Computed values

PBE predicts that HZO in No. 115 ((001) biaxial strain, ε = -1.2%) has a calculated band gap of 4.4 eV.
LDA gives mercury(I) bromide in No. 141 a calculated band gap of 0.0 eV.
LAK predicts that Hg2HfZrSi2 in P-3m1 has a calculated band gap of 0.0 eV.
PBE predicts that zinc(II) selenide in No. 156 (fixed ZnS cell) has a calculated band gap of 1.8 eV. As measured, ZnSe (F-43m) has a band gap of 2.7 eV (p-type).
rev-vdW-DF2 predicts that boron antimonide in No. 187 (remark: doubtful: the gap is so narrow that the bands may be crossed or inverted) has a calculated band gap of 0.1 eV.
optB88-vdW gives a nanosheet of HfZrSn₂Se₈ a calculated band gap of 0.0 eV.
LDA predicts that Mg₃Zn₅O₈ in No. 6 (ε_[001] = -2%, uniaxial) has a calculated band gap of 1.6 eV.
PBE0@PBE gives tricalcium tungstate in No. 148 (P = 16 GPa) a calculated band gap of 6.1 eV. Experiment gives Ca3WO6 (P21/c) at ambient pressure a band gap of 3.6 eV (powder, diffuse reflectance).
revTPSS predicts that HfSn₂SiO₈ in No. 65 ((001) biaxial strain, ε = +3%) has a calculated band gap of 1.8 eV.
HSE06 gives Sn₃S₄Se₂ in No. 164 a calculated band gap of 1.5 eV.
WC predicts that Hf₃ZrO₈ in No. 115 has a calculated band gap of 4.3 eV.
HSE06 gives ZnCdV₂O₇ in No. 5 (C2-ordered, unlike-pair fraction 100%) a calculated band gap of 3.8 eV.
PBE gives GeSi₂O₆ in No. 21 (ε_[100] = -0.5%, uniaxial) a calculated band gap of 4.8 eV.
r2SCAN predicts that MoCrO₆ in No. 38 ((001) biaxial strain, ε = +3.6%) has a calculated band gap of 1.4 eV.
GFN1-xTB (tight binding) predicts that GeSi₃C₄ in No. 156 (ε_[0001] = -1.5%, uniaxial) has a calculated band gap of 2.7 eV.
PBEsol gives Mg5S3Se2 in I-4m2 a calculated band gap of 2.8 eV.
B3LYP predicts that Cd₂SnGeO₆ in No. 146 (P = 8 GPa) has a calculated band gap of 3.0 eV.
GLLB-SC predicts that Pb₂HfTiO₆ in No. 107 ((100) biaxial strain, ε = -1%) has a calculated band gap of 4.0 eV.
TPSS gives InAlPSb in P-4m2 (on the lattice of InAlAsSb) (remark: doubtful: the gap is so narrow that the bands may be crossed or inverted) a calculated band gap of 0.1 eV.
optB88-vdW gives BiSb3Se4Te2 in Pm (+1.5% biaxial strain in the (001) plane) a calculated band gap of 0.2 eV.
PBE gives InGaZnO4 in R3m (-0.5% uniaxial strain along [11-20]) a calculated band gap of 1.1 eV. Measurements on unstrained InGaZnO4 (R-3m) find a band gap of 3.27 eV (powder, optical gap).
HSE06@PBE predicts that BaCdSn₂O₆ in No. 146 has a calculated band gap of 2.7 eV.
GW (G₀W₀@LDA) gives cubic BZO (ε_[111] = +0.8%, uniaxial) a calculated band gap of 4.9 eV. As measured, unstrained BaZrO3 (cubic perovskite, Pm-3m) has a band gap of 5.3 eV.
SCAN predicts that SnSi₇ in No. 156 (ε_[0001] = +1.2%, uniaxial) has a calculated band gap of 0.0 eV.